Hf$_{2}$CSn MAX phase, shear strain of +4.5% between the [1$\bar{1}$00] and [0001] directions by DFT-PBEsol => electronic DOS in a window of about ±0.2 eV centered on the Fermi energy 0.380 states/eV per atom, energy relative to the unstrained structure 11.31 meV per atom, τ$_{shear}$ 4.638 GPa
pyrochlore Lu2Ti2O7 (Fd-3m), +0.5% uniaxial strain along [001] by DFT-r2SCAN => ρ$_{calc}$ 7.391 g cm⁻³, avg. NN distance r$_{NN}$ 2.009 Å, shortest Ti–X distance (X in the first shell) 1.949 Å, largest Ti–ligand distance in the first coordination shell 1.951 Å, average strain perpendicular to the loading direction -0.123 %; vs experiment: unstrained Lu2Ti2O7 (Fd-3m): density 7290 kg/m³
Hf$_{2}$ZrGeO$_{8}$ (C222) by DFT-PBEsol (remark: without LO-TO splitting) => top zone-centre optical mode 820 cm^-1
Ti$_{2}$Au$_{3}$Ag (P4mm), fixed Sc$_{2}$Au$_{3}$Ag cell by DFT-PBEsol => calculated energy gap 0.00 eV
Ba$_{3}$SrN$_{4}$I$_{2}$ (P1) by r²SCAN-L => heat of formation -1.19 eV/atom
IrPtAl$_{4}$ (C2/m) by DFT (LDA) => electronic DOS in a window of about ±0.2 eV centered on the Fermi energy 0.260 states/eV per atom
H$_{2}$P$_{2}$ZrO$_{6}$ (P$\bar{3}$m1) by DFT-r2SCAN (remark: doubtful: it includes the strain energy of another functional's geometry) => heat of formation -2.36 eV/atom
Ba$_{2}$CaRuO$_{6}$ (I4/m) by mBEEF (remark: not the ground state) => electronic DOS in a window of about ±0.2 eV centered on the Fermi energy 0.514 states/eV per atom, spin polarization ratio near the Fermi energy 100 %, highest spin magnetic moment among all atomic sites 1.395 μ_B
SnGe$_{5}$C$_{2}$ (Cmm2), 4 GPa by DFT-r2SCAN => cell volume per atom 17.4 Å3/atom
Ba$_{2}$CaO$_{3}$ (C2/c) by DFT-r2SCAN => cell volume per atom 20.3 Å3/atom
Y$_{2}$ScCu (P4mm) by DFT-HSE06 => frequency of the lowest Γ-point optical mode (negative values denote imaginary frequencies) 81.82 cm^-1
CuSi (Immm), 5 GPa by DFT-HSE06 => calculated energy gap 0.00 eV
Ga$_{4}$NP$_{2}$Bi (Pmm2) by DFT-HSE06 => calculated energy gap 0.00 eV
Ti$_{2}$PtAl$_{3}$ (Cmmm) by DFT-HSE06 => electronic DOS in a window of about ±0.2 eV centered on the Fermi energy 0.347 states/eV per atom, Hill-averaged shear modulus G$_{H}$ 83.13 GPa, E$_{VRH}$ 209.9 GPa, isotropic Poisson ratio (VRH) 0.263, longitudinal acoustic velocity (polycrystalline average) 6.196 km/s, isotropic aggregate V$_{S}$ 3.516 km/s
Pd$_{2}$Ni (I4/mmm), under uniaxial strain of +3% in the [001] direction by EAM (force field) => cell volume per atom 13.8 Å3/atom
MgV$_{2}$O$_{6}$ (C2/m) by DFT-PBEsol (remark: doubtful: the cells may differ in a second way, such as a distortion that only some of them made, so their differences needn't come from the stated change) => cell volume per atom 13.1 Å3/atom; vs experiment: volume 11.28 Å³/atom (diffraction)